Calculated properties

CuInSn (R3m) was studied in GGA-PBEsol, where its average volume per atom equals 20.9 Å3/atom. Within rVV10, C4H8N12Se6 (P21/c) is found to have an average volume per atom of 14.3 Å3/atom. Within GGA-PBEsol, Li2MnGeSe4 (I-42m) is found to have an average volume per atom of 23.1 Å3/atom. Within MACE-MPA-0 (machine-learned potential), Cd2Zn3S3Se2 (R-3m) is found to have an average volume per atom of 19.4 Å3/atom. CsNbO3 (R3m) was studied in HSE06 hybrid DFT, where its average volume per atom equals 15.4 Å3/atom. In experiments on CsNbO3 (P21/c), the volume is 18.67 Å³/atom (diffraction). Within optB88-vdW, NiZnCl6 (R-3) is found to have an average volume per atom of 20.3 Å3/atom. Within GGA-PBEsol, NaAg2InCl6 (R3) is found to have an average volume per atom of 23.6 Å3/atom. CuSe2Br6 (P-1) (at p = 1 GPa) was studied in rev-vdW-DF2, where its average volume per atom equals 27.6 Å3/atom. Within HSE06 hybrid DFT, Zn2InBi2 (I4/mmm) is found to have an average volume per atom of 27.0 Å3/atom. Within rev-vdW-DF2, Al2Te5 (Cmc21) is found to have an average volume per atom of 32.4 Å3/atom. AuBi2F8 (C2/m) was studied in GGA-PBEsol, where its average volume per atom equals 14.2 Å3/atom. Mg2Y6N (Fm-3m) was studied in HSE06 hybrid DFT, where its average volume per atom equals 26.9 Å3/atom. Ag2HfSO6 (R3) was studied in TPSS, where its average volume per atom equals 12.5 Å3/atom. CaSnC2O6 (R-3) was studied in HSE06 hybrid DFT, where its average volume per atom equals 13.3 Å3/atom. Within GGA-PBEsol, BaCoC2O6 (R-3m) (spins alternating (0001) planes) is found to have an average volume per atom of 11.9 Å3/atom. Ti2Fe3Al (P4/mmm) was studied in r2SCAN meta-GGA, where its average volume per atom equals 12.3 Å3/atom.